Simulation summary

compound & space group & case & theory & computed Eg [eV] & measured \\
\hline
Cs₂NiN₄O₁₂ & P1̄ & - & r²SCAN+rVV10 & 3.14 & - \\
NaC₅H₂O₅N₃·2H₂O & P2₁/m & - & hybrid DFT (HSE06) & 3.13 & - \\
FeBiRa₂S₅ & Pnma & - & hybrid DFT (HSE06) & 2.32 & - \\
Ag2GeS3 & Cmc21 & - & DD-RSH-CAM with spin-orbit coupling & 2.04 & band gap 1.98 eV (optical absorption edge) \\
Al₂MnO₄ spinel & Fd3̄m & - & r²SCAN+U & 3.69 & - \\
defect chalcopyrite Ga₂ZnS₄ & - & - & hybrid DFT (HSE06) & 3.59 & - \\
Ru₃TiBa₁₂O₂₈ & P1 & - & hybrid DFT (HSE06) & 0.37 & - \\
Sc₂Br₃ & C2/m & - & vdW-DF3-opt2 & 0.54 & - \\
V₂Zn₄O₉ & P2₁ & - & hybrid DFT (HSE06) & 3.99 & - \\
ScLaSe₃ & Pnma & - & hybrid DFT (HSE06) & 0.72 & - \\
InScSe₂ & R3̄m & start: HSE06 & GW (G0W0 from HSE06) & 0.89 & - \\
Al₈IrY₂ & P4/mmm & - & DFT (r2SCAN) & 0.00 & - \\
Sn₃Ti₁₂SiO₃₂ & C2 & - & r²SCANh & 3.68 & - \\
BeCdTe₂ & Pna2₁ & - & hybrid DFT (HSE06) & 2.70 & - \\
W₅TaLa₃₆O₇₂ & P1̄ & - & DFT (r2SCAN) & 0.00 & - \\
Sn₅O₆ & P2₁/c & - & G0W0 with spin-orbit coupling & 2.62 & - \\